Formula; Space group; Case; Theory; Remark; Result; lab value
Mn23C6; Fm-3m; Sn substituting for Mn (3-fold site), 1 in 23; DFT (r2SCAN); doubtful; maximum atom-resolved spin moment 3.627 Bohr magnetons; -
CoI3; R-3; sheet, 1 layer; r2SCAN+rVV10; -; ionization energy 5.75 eV; -
Mo₁₀Zr₁₀B₂C₁₃; P1̄; close pair; DFT (r2SCAN); -; density of states within about 0.4 eV of the Fermi energy 0.432 states/eV per atom; -
Ir₂ZrCa (110); P4/mmm; 4.5 Å film; DFT (LDA); doubtful: it includes the strain energy of another functional's geometry; γ_surf 1.81 J/m^2; -
LaSr₂NaS₄; P2/m; neutral missing sulfur atom (next to 1 La, 2 Na and 3 Sr), 32-atom cell, from the pure elements; DFT (PBEsol); -; E_form 4.20 eV; -
LaSrNaBr₆; P3; neutral missing bromine atom (next to 8 Br, 2 La, 1 Na and 1 Sr), 27-atom cell, from the pure elements; r2SCAN-L; doubtful: it includes the strain energy of another functional's geometry; E_form 3.45 eV; -
Ga₂Ni₅Fe (100); I4/mmm; 3.7 Å film; hybrid DFT (HSE06); doubtful: it includes the strain energy of another functional's geometry; γ_surf 1.56 J/m^2; -
NaAgF4; I4/mcm; -; DD-PBE0; doubtful; theoretical largest spacing between adjacent energy levels near the Fermi level 5.172 eV; -
InRhIrZr; I4̄m2; nickel substituting for iridium, 1 in 8; DFT (r2SCAN); -; "lattice parameter along the a axis 4.342 Å; unit-cell parameter c 7.176 Å; average of the 12 shortest interatomic distances from the doping site 2.885 Å; relative change in volume per atom -0.461 %"; -
Sc₅SiS₅; C2/m; -; MACE-MPA-0 (machine-learned potential); -; "G_VRH 52.19 GPa; VRH Young's modulus 126.1 GPa; Poisson's ratio (Hill) 0.208; vL (polycrystal) 6.690 km s⁻¹; speed of sound (shear waves, polycrystal) 4.061 km s⁻¹; θD^el 494.6 K"; -
HCrO2; Cc; neutral H vacancy, 32-atom cell; MS-PBEl; -; "theoretical largest spacing between adjacent energy levels near the Fermi level 1.950 eV; theoretical highest occupied to lowest unoccupied eigenvalue gap 0.096 eV"; HCrO2 (phase not stated): optical gap = 3.0 eV (n-type inner layer of passive film on Cr, pH 8.5 buffer, photocurrent spectroscopy)
V₂TiN; P4/nmm; zirconium substituting for titanium, 1 in 8; DFT (PBEsol); -; energy of substitution 0.44 eV; -
SnCa₂O₄; Pbam; cadmium substituting for tin, 1 in 4; r2SCANh; -; "theoretical largest spacing between adjacent energy levels near the Fermi level 2.598 eV; net spin magnetization integrated over the cell 2 Bohr magnetons; maximum atom-resolved spin moment 0.309 Bohr magnetons"; undoped SnCa2O4 (Pbam): band gap = 5.05 eV
CuZn₇Zr₈; Fd3̄m; far pair; HISS; -; density of states within about 0.4 eV of the Fermi energy 0.437 states/eV per atom; -
Al₇In₆; R3̄m; -; HISS; -; theoretical band gap 0.00 eV; -
AlB2-type TiB2; P6/mmm; Sr substituting for Ti, 1 in 8; rMS-RPBEl; -; density of states within about 0.4 eV of the Fermi energy 0.182 states/eV per atom; -
Fe15Si; Pm-3m; neutral Fe vacancy (site 4 of 4), 32-atom cell, Fe-rich; DFT (PBEsol); -; E_form 2.19 eV; -
Pb₄S₃Se; Pmmn; -; DFT (r2SCAN); -; mean atomic volume 27.4 Å³/atom; -
NiTaGe (001); Pnma; 3.6 Å film; HSEsol; -; theoretical band gap 0.00 eV; -
Cu2CrS4; P-42m; sheet, 1 layer; mTASK; -; CBM depth below vacuum 4.96 eV; -
RhLa₂CaS₅O; P1; -; SevenNet-0 (machine-learned potential); -; mean atomic volume 21.4 Å³/atom; -
In₂La₆CO; Fm3̄m; chlorine substituting for carbon, 1 in 4; mBEEF; doubtful: it includes the strain energy of another functional's geometry; energy of substitution -1.66 eV; -
TiZrBa₂O₆; Fm3̄m; indium substituting for titanium, 1 in 4; WC; doubtful; "net spin magnetization integrated over the cell 0.281 Bohr magnetons; maximum atom-resolved spin moment 0.024 Bohr magnetons"; -
A15 V3Pd; Pm-3n; -; hybrid DFT (HSE06); -; mean atomic volume 13.5 Å³/atom; volume = 14.07 Å³/atom (diffraction)
CoPS (010); Pmn2₁; 4.4 Å film; DFT (LDA); doubtful: it includes the strain energy of another functional's geometry; γ_surf 1.98 J/m^2; -
Al₅Ni₂La; Immm; -; HSE12s+SOC; -; theoretical band gap 0.00 eV; -
Cu₃Ca₂Ge; P6₃/mmc; silicon substituting for germanium, 1 in 6; DFT (PBEsol); -; energy of substitution 0.05 eV; -
Ga₂Pt₂ScCa (112̄0); P3̄m1; 6.6 Å film; DFT (PBEsol); -; density of states within about 0.2 eV of the Fermi energy 0.973 states/eV per atom; -
AlZn₇; Fm3̄m; mercury substituting for aluminum, 1 in 4; DFT (PBEsol); -; density of states within about 0.4 eV of the Fermi energy 0.319 states/eV per atom; -
Ga3Al5P4As4; R3m; neutral As-on-Ga antisite (next to 1 As and 3 P), 48-atom cell, from the pure elements; DFT (r2SCAN); -; E_form 2.56 eV; -
MgCd2HgTe4; I-4; As substituting for Te, 1 in 16; DFT (PBEsol); -; "theoretical largest spacing between adjacent energy levels near the Fermi level 0.625 eV; theoretical highest occupied to lowest unoccupied eigenvalue gap 0.000 eV"; -
Mo2VReTe8; Imm2; neutral Te vacancy (site 3 of 4), 24-atom cell, from the pure elements; SCAN+rVV10; doubtful: it includes the strain energy of another functional's geometry; E_form 2.99 eV; -